Computed values

Task: estimate the r²SCAN result for Na2Ca6N3 (R-3m).
Answer: mean atomic volume 26.1 Å³/atom

Task: estimate the r²SCAN result for LaBiI2F (P-3m1).
Answer: mean atomic volume 34.7 Å³/atom

Q: What does r2SCAN+rVV10 give for NaCl-type lithium iodide?
A: The mean atomic volume is 26.5 Å³/atom.
Measurements on LiI (Fm-3m) find a volume of 27.00 Å³/atom (diffraction).

Task: estimate the r²SCAN result for B2 common salt.
Answer: mean atomic volume 20.8 Å³/atom
Experimentally, NaCl (Fm-3m) has a volume of 22.43 Å³/atom (diffraction).

Task: estimate the HSE result for β-disilver telluride.
Answer: mean atomic volume 23.4 Å³/atom
Experimentally, it has a volume of 22.56 Å³/atom (297 K, diffraction).

Q: What does r²SCAN give for Na5CuO2Te (P4/mmm)?
A: The mean atomic volume is 20.4 Å³/atom.

Task: estimate the r²SCAN result for half-Heusler LiMgBi (F-43m).
Answer: mean atomic volume 25.9 Å³/atom

Q: What does r2SCAN+rVV10 give for K2SiTe3 (P-1)?
A: The mean atomic volume is 36.9 Å³/atom.